Simulation summary

At the BEEF-vdW level, L12 TaRh3 [No. 221] shows a cell volume per atom of 14.9 Å3/atom. Measurements on it find a volume of 14.38 Å³/atom (diffraction). According to vdW-DF-cx, K2WO4 [No. 12] has a calculated band gap of 4.73 eV. At the BLYP level, LiNb3O8 [No. 14] (remark: of the electrons alone, at long wavelengths) shows an index of refraction of 2.32 and a birefringence Δn of 0.138. According to r2SCANh, B1 LiBr has an ε_s of 14.7. In the lab, it shows a static permittivity of 13.2 (table mostly at 300 K).